| Formula | Symmetry | System | Method | Remark | Calculated bandgap [eV] | observed |
|---|---|---|---|---|---|---|
| zinc-blende SiGe | F-43m | - | AM05 | - | 0.63 | Si0.5Ge0.5 (alloy, amorphous): optical gap 1.45 eV (film, hydrogenated a-Si,Ge:H, about 50 at.% Ge, glow discharge, Tauc plot) |
| In5GaTe2Se4 | No. 8 | - | LDA | doubtful: the gap is so narrow that the bands may be crossed or inverted | 0.03 | - |
| BiSi2NbO8 | No. 119 | (100) face, 3.4-Å-thick slab | GGA-PBE | - | 1.27 | - |
| monoclinic InSe | C2/m | sheet, 3 layers | HSE06@PBE | - | 1.97 | InSe (gamma, layered, R3m): optical gap 1.9 eV (few layers, 2 layers, photoluminescence) |
| ordered Hf0.5Zr0.5Si | No. 11 | (010) face, 7.6-Å-thick slab | RPBE | - | 0.00 | - |
| NaLaOSe | No. 160 | (11-20) face, 10.0-Å-thick slab | r²SCAN | - | 2.25 | - |
| Ru | - | (10-10) film, approximately 12 Å thick, with Fe on the outermost Ru sites | GGA-PBE | - | 0.00 | - |
| Mo2WAl | Imm2 | - | WC | - | 0.00 | - |
| Fe | No. 225 | (001) face, 15.3-Å-thick slab | r²SCAN | doubtful | 0.00 | bulk Fe (phase not stated): band gap 0 eV (a metal, no gap) |
| TiSnO4 | No. 119 | (100) face, 5.7-Å-thick slab | HSE03 | - | 3.56 | - |
| PbSnS2 | No. 11 | sheet, thickness of 3 layers | GLLB-SC | doubtful: the cells may differ in a second way, such as a distortion that only some of them made, so their differences needn't come from the stated change | 1.66 | bulk PbSnS2 (Pnma): optical gap 1.05 eV |
| orthorhombic GeS | - | sheet, thickness of 3 layers | r²SCAN | - | 1.57 | GeS (Pnma): band gap 1.6 eV (nanostructure, 60 layers, absorption edge) |
| ZrSiC2 | No. 186 | (11-20) face, 8.2-Å-thick slab | GGA-PBE | - | 0.92 | - |
| SnGe2SeTe2 | No. 8 | (010) face, 6.3-Å-thick slab | HSE06@PBE | - | 1.22 | - |
| tetragonal LaOCl | - | (100) face, 4.1-Å-thick slab | HSE06@PBE | - | 6.92 | - |
| ScAlO3 | C2/m | - | r²SCAN0 | - | 7.37 | - |
| VN | F-43m | (110) surface, 13.8 Å film | GGA-PBEsol | - | 0.00 | bulk VN (NaCl type, Fm-3m): band gap 0 eV (a metal, no gap) |
| W3S5Se | No. 8 | sheet, 1-layer-thick film | GLLB-SC | - | 2.41 | - |
| MoPt | Pmma | (100) surface, 11.3 Å film | GGA-PBE | - | 0.00 | - |
| Ca2SrPBi | - | (110) film, roughly 9 angstroms thick, using the ordered phase's crystallographic axes, outermost bismuth atoms replaced by antimony | HSE | - | 0.82 | - |
| BiSb3Te6 | No. 8 | sheet, 1-layer-thick film | HSE | - | 1.11 | bulk BiSb3Te6 (alloy, R-3m): band gap 0.17 eV (FTIR absorption edge) |
| LaNiC2 | - | (010) film, about 9 Å thick (on the ordered crystal's own axes), with Si for the outermost C | r²SCAN | - | 0.00 | - |
| Al2CO | P-6m2 | (11-20) surface, 5.2 Å film | optB88-vdW | - | 1.67 | - |
| Ta3Nb2Si3C2 | No. 44 | - | r²SCAN | - | 0.00 | - |